Computed values

With r2SCAN+U, we obtain for SnCrKO4 [Pm] a net spin moment of 0.00 μB/atom.

With r2SCAN, we obtain for NaRuSb [P4/nmm] a volume per atom of 22.3 Å³/atom.

With PBE, we obtain for MoCl3·H2O [P-1] a density ρ of 2.41 g cm⁻³ and a cohesive energy (E_coh) of 3.55 eV/atom.

With PBE, we obtain for EuPS3 [P2_1/c] a density ρ of 3.91 g cm⁻³, an energy relative to the most stable decomposition products of -39 meV atom⁻¹ and a cohesive energy (E_coh) of 4.02 eV/atom.

Calculations on (C2H8N)2(Br2)Cl2 [C2/m] with r2SCAN+rVV10 yield a volume per atom of 10.9 Å³/atom.

With PBEsol, we obtain for Ru8B7P [Amm2] (compare: mixture) a V_0 (PBEsol) of 10.34 Å³/atom and a formation energy calculated with the PBEsol functional of -0.365 eV/atom.

Calculations on ZnLa2Ge [Amm2] with r2SCAN yield a density ρ of 6.29 g cm⁻³ and a cohesive energy (E_coh) of 3.98 eV/atom.

With r2SCAN, we obtain for AlF3 [P2_13] a volume per atom of 10.7 Å³/atom. In experiments on AlF3 (R-3c), the volume is 10.90 Å³/atom (diffraction).

With r2SCAN+rVV10, we obtain for LaC3OI [P-3m1] a formation energy per atom of -1.47 eV/atom.

With r2SCAN+U, we obtain for spinel Mn2CaO4 [I4_1/amd] a volume per atom of 12.4 Å³/atom. Experimentally, Mn2CaO4 (Pbcm) has a volume of 10.84 Å³/atom (280 K, diffraction).

With HSE06, we obtain for ilmenite-type LiAsO3 a theoretical E_g^dir of 6.12 eV.

With r2SCAN, we obtain for LiBC [P63/mmc] a bulk modulus B_0 of 159 GPa.

Calculations on Li3As [Fm-3m] with evGW0 yield a theoretical bandgap energy of 2.27 eV.

With r2SCAN, we obtain for Cu3NiS4 [P-43m] a density ρ of 4.17 g cm⁻³, a cohesive energy (E_coh) of 3.75 eV/atom and a DOS at E_F of 0.533 per eV per atom.

With r2SCAN, we obtain for Sr14O30 [P-1] a volume per atom of 14.8 Å³/atom.

Calculations on Ni3K2S4 [Fddd] with HSE06 yield a theoretical E_g^dir of 2.42 eV.

With PBE, we obtain for PdYbAs [P6_3/mmc] a formation energy per atom of -0.98 eV/atom.

Calculations on PdK2I3Cl [Amm2] with HSE06 yield a theoretical bandgap energy of 1.56 eV.

With DD-r2SCANH with spin-orbit coupling, we obtain for AlScSrO4 [Pnma] an E_g^dir − E_g (DD-r2SCANH) of 0.00 eV.

With r2SCAN with spin-orbit coupling, we obtain for galena (PbS) [Fm-3m] a r²SCAN spin-splitting energy ΔE at the VBM of 0.000 meV, a r2SCAN Rashba coefficient α_R at the valence band maximum of 0.00 eV Å, a r²SCAN spin-splitting energy ΔE at the CBM of 0.000 meV, a Rashba parameter at the conduction band minimum (r2SCAN) of 0.00 eV Å and a r2SCAN VBM valley splitting of 0.000 meV.

With r2SCAN+rVV10, we obtain for TlSbTe2 [R-3m] a bulk modulus B_0 of 36 GPa.

Calculations on Cr4Li3O8 [R-3m] with PBEsol+DMFT at 600 K, paramagnetic yield a largest instantaneous local magnetic moment along one axis from DMFT of 3.05 Bohr magnetons, a largest long-lived local moment of the paramagnet along a single axis from dynamical mean-field theory of 2.9 Bohr magnetons and a theoretical energy gap of the paramagnetic state from dynamical mean-field theory of 0.6 eV.

With r2SCAN+rVV10, we obtain for SnHgCs2 [P-62m] a density ρ of 5.01 g cm⁻³, an energy relative to the most stable decomposition products of 124 meV atom⁻¹, a cohesive energy (E_coh) of 1.68 eV/atom and a DOS at E_F of 0.25 per eV per atom.

With r2SCAN+rVV10, we obtain for NiCaN [P4_2/mmc] a density ρ of 4.32 g cm⁻³ and a cohesive energy (E_coh) of 4.76 eV/atom.